Calculated properties

Task: estimate the DFT (r2SCAN) result for SrVO3F [Pnma].
Answer: formation energy from the elements -3.08 eV atom⁻¹

Q: What does r2SCAN+D4 give for ZrIBr [R3m]?
A: The formation energy from the elements is -1.24 eV atom⁻¹.

Q: What does PBEsol+DMFT at 600 K with a fixed double counting, paramagnetic give for CrRh4 [R-3m] (double counting: fixed, bands: pbesol, kelvin: 600)?
A: The band gap of the paramagnetic state from DMFT is 0.0 eV, the DMFT mass enhancement is 1.52, the electronic specific heat coefficient γ per formula unit from dynamical mean-field theory is 23.2 mJ/(mol K²), the long-time μ<sub>loc</sub> (DMFT) is 1.18 Bohr magnetons and the instantaneous local moment from dynamical mean-field theory is 2.48 Bohr magnetons.

Task: estimate the a learned potential, at 300 K with vibrations, on a structure that the potential relaxed and DFT didn't result for Ni6CoMn8O23F [P1].
Answer: finite-temperature volume V at 300 K (MLIP, vibrations included) 9.37 Å^3/atom

Task: estimate the r2SCAN+U result for BaMnCrO<sub>6</sub> [P2<sub>1</sub>/c, no. 14].
Answer: cell volume per atom 14.2 Å^3/atom

Q: What does hybrid DFT (HSE06) give for KMgCoFe<sub>3</sub>O<sub>8</sub> [P3, no. 143]?
A: The formation energy from the elements is -1.71 eV atom⁻¹.

Task: estimate the diffusion Monte Carlo on cohesion (with LDA's fixed nodes) result for Si<sub>3</sub>B<sub>22</sub>C<sub>4</sub> [P1, no. 1].
Answer: atomisation energy per atom calculated with diffusion QMC 6.14 eV atom⁻¹

Task: estimate the DFT (r2SCAN) result for ZrTiGe<sub>2</sub>N<sub>5</sub> [Cmcm, no. 63].
Answer: calculated VBM–CBM gap 0.00 eV

Task: estimate the derived from DFT (r2SCAN) result for RbSc<sub>3</sub>In<sub>3</sub>(NO<sub>2</sub>)F<sub>20</sub> [Pm, no. 6] (start: r²SCAN).
Answer: band gap of the r2SCAN starting point for G0W0 3.39 eV

Q: What does DD-r2SCANH with spin-orbit coupling give for tetragonal TlInTe2 [I4/mcm]?
A: The calculated VBM–CBM gap is 0.98 eV.
In the lab, it shows a band gap of 0.86 eV (indirect).

Task: estimate the DFT (r2SCAN) result for Mn3B2 [Cmmm].
Answer: B<sub>0</sub> 137 GPa

Task: estimate the r2SCAN+rVV10 result for Sc<sub>7</sub>Zr<sub>2</sub>S<sub>11</sub> [C2/m, no. 12].
Answer: cell volume per atom 18.9 Å^3/atom

Q: What does r2SCAN+rVV10 give for Hg<sub>3</sub>BeS<sub>4</sub> [P1, no. 1]?
A: The theoretical density is 7.23 g cm⁻³, the energy relative to the most stable decomposition products is 77 meV atom⁻¹ and the cohesive energy per atom is 2.72 eV atom⁻¹.

Task: estimate the DFT (r2SCAN) result for Pt<sub>2</sub>O<sub>3</sub> [Cccm, no. 66].
Answer: net magnetization 0.03 μ_B/atom

Task: estimate the r2SCAN+U result for CsFeO<sub>2</sub> [P2<sub>1</sub>3, no. 198].
Answer: maximum magnetic moment on an individual atom 3.66 Bohr magnetons, net magnetization 0.00 T and magnetic energy difference ΔE = E<sub>other</sub> − E<sub>FM</sub> (lowest-energy other order) -365 meV per magnetic atom
In experiments on CsFeO2 (Pbca), the ordered moment is 3.9 μB (for Fe, neutron powder diffraction).

Task: estimate the r2SCAN+rVV10 result for ScHf(CN<sub>2</sub>)<sub>2</sub>N [P2<sub>1</sub>/m, no. 11].
Answer: net magnetization 0.00 μ_B/atom

Q: What does r2SCAN+rVV10 give for ZrSe<sub>2</sub>S [P2<sub>1</sub>/m, no. 11]?
A: The cell volume per atom is 22.8 Å^3/atom.

Task: estimate the r2SCAN+rVV10 result for ZrNbMoS<sub>5</sub> [P1, no. 1].
Answer: theoretical density 4.86 g cm⁻³, energy relative to the most stable decomposition products 12 meV atom⁻¹ and density of states at the Fermi energy 0.05 per eV per atom

Task: estimate the DFT (r2SCAN) result for LiSrCuO2 [C2/c].
Answer: formation energy from the elements -1.90 eV atom⁻¹

Q: What does r2SCAN+rVV10 give for GaAsO3 [R-3]?
A: The net magnetization is 0.00 μ_B/atom.

Q: What does DFT (r2SCAN) give for Ho<sub>2</sub>Mn<sub>2</sub>Fe<sub>2</sub>Si<sub>2</sub>BC [C2/m, no. 12]?
A: The cell volume per atom is 13.9 Å^3/atom.

Task: estimate the DFT (r2SCAN) result for Ti<sub>5</sub>W<sub>3</sub>In<sub>2</sub> [P4/mmm, no. 123].
Answer: maximum magnetic moment on an individual atom 0.48 Bohr magnetons, net magnetization 0.00 T, absolute spin polarisation at the Fermi level 0.00 % and magnetic energy difference ΔE = E<sub>other</sub> − E<sub>FM</sub> (lowest-energy other order) -4 meV per magnetic atom

Task: estimate the r2SCAN+rVV10 result for Ba<sub>2</sub>Zr<sub>3</sub>S<sub>8</sub> [C2/m, no. 12].
Answer: formation energy from the elements -2.03 eV atom⁻¹

Task: estimate the DFT (r2SCAN) result for Hf5Fe2Cu [R-3m].
Answer: formation energy from the elements 0.47 eV atom⁻¹

Task: estimate the hybrid DFT (HSE06) result for NaNbF6 [Fm-3m].
Answer: HSE06 bulk modulus 23 GPa, HSE06 shear modulus G 10 GPa and E (HSE06) 27 GPa
In experiments on it, the bulk modulus is 14.6 GPa (high-pressure powder diffraction).

Q: What does r2SCAN+rVV10 give for Zr<sub>3</sub>O<sub>5</sub>Se [R-3m, no. 166]?
A: The B<sub>0</sub> is 96 GPa.

Task: estimate the DFT (r2SCAN) result for GaGe3N5 [Pm].
Answer: cell volume per atom 12.1 Å^3/atom

Q: What does DFT (r2SCAN) give for Bi<sub>2</sub>O<sub>3</sub> [P3<sub>2</sub>21, no. 154]?
A: The cell volume per atom is 22.4 Å^3/atom.
Experiment gives Bi2O3 (P-421c) a volume of 16.91 Å³/atom (diffraction).

Task: estimate the DFT (r2SCAN) result for the (01-12) surface of KNaMoO4 [P3m1] (remark: perhaps lowered by a distortion).
Answer: surface energy γ 0.35 J m-2

Q: What does r2SCAN+rVV10 give for ScGa<sub>2</sub> [P6/mmm, no. 191]?
A: The formation energy from the elements is -0.63 eV atom⁻¹.

Task: estimate the r2SCAN+rVV10 result for the (10-11) surface of Cs2SrCdI6 [R3].
Answer: surface energy γ 0.18 J m-2

Task: estimate the r2SCAN+D4 result for Bi<sub>2</sub>Se<sub>3</sub> [R-3c, no. 167].
Answer: rigidity modulus 11 GPa and elastic modulus 30 GPa
In experiments on Bi2Se3 (R-3m), the Young's modulus is 70 GPa (360 nm film on c-plane sapphire, nanoindentation).